Calculated properties

Compound	Symmetry	Method	Formation energy [eV/atom]	experimental value
Ni2ScNbO6	P-1	r2SCAN+U	-2.54	-
Ba$_{2}$CrO$_{6}$Os	No. 186	r2SCAN	-2.42	-
Bi$_{2}$GeTe$_{4}$	No. 166	r2SCAN+rVV10	-0.20	formation enthalpy -149.8 kJ/mol, or -0.2218 eV/atom (powder, 298 K, EMF of concentration cells)
F$_{6}$NaSb	No. 14	r2SCAN	-2.73	F6NaSb (Fm-3m): formation enthalpy -2060 kJ/mol, or -2.669 eV/atom (298 K)
As$_{2}$Cu$_{4}$P$_{2}$Ti	No. 166	r2SCAN+rVV10	-0.30	-
Sr3Nb2CS4	P2/m	r2SCAN	-1.77	-
Ca$_{3}$GaLaSb$_{4}$	No. 71	r2SCAN	-1.03	-
InMnO$_{5}$Y	No. 8	r2SCAN+U	-2.50	-
AuCrMg$_{2}$	No. 123	r2SCAN	-0.24	-
Ag$_{2}$MoPd	No. 11	r2SCAN	-0.01	-
Mg4SnO5	I4/m	r2SCAN+rVV10	-2.58	-
C$_{6}$Nb$_{5}$Zr	No. 12	r2SCAN	-0.70	-
CrMoO$_{6}$Ti	No. 102	r2SCAN+U	-2.53	-
Al$_{6}$Fe$_{5}$Si$_{2}$	No. 217	r2SCAN	-0.17	-
Fe(OH)3·H2O	R3	r2SCAN+U+rVV10	-1.18	-
LaO$_{5}$RuSi	No. 55	r2SCAN+rVV10	-2.67	-